Simulation summary

crystal  symmetry  case  method  remark  largest local spin magnetic moment μ_spin [Bohr magnetons]  measured
Ba2FeO2F2  I4/mmm  -  LDA+U  -  3.609  -
NaScMnCl6  P312  -  TASK  -  4.635  -
BaMo2O4  Imma  -  WC  -  1.981  -
nickel niobium oxide NiNb2O6  C2/m, no. 12  -  LC-ωPBE  -  1.760  -
Cu2FeSiSe4  Fmm2  -  hybrid DFT (HSE06)  -  3.457  -
Li2MnSnSe4  I-4  +3% biaxial strain in the (001) plane, other dimensions held  TASK  -  4.550  -
Ba2LaRuO6  R-3  -1% uniaxial strain along [11-20]  mTASK  not the ground state  2.242  unstrained Ba2LaRuO6 (P-1): ordered moment = 1.96 μB (powder, for Ru, neutron diffraction)
Rb2MnSnS4  I-42m  -  AM05  -  4.256  -
CoO2Se2Sr2Zn  P3m1, no. 156  -  DFT (LDA)  not the ground state  2.278  -
Cu2MnSe4Si  I-42m, no. 121  -  hybrid DFT (HSE06)  -  4.562  -
terbium silver telluride TbAgTe2  P-42_1m, no. 113  -  DFT-PBEsol  -  5.798  -
sodium ruthenium fluoride NaRuF6  P312, no. 149  -  DFT (LDA)  -  2.025  -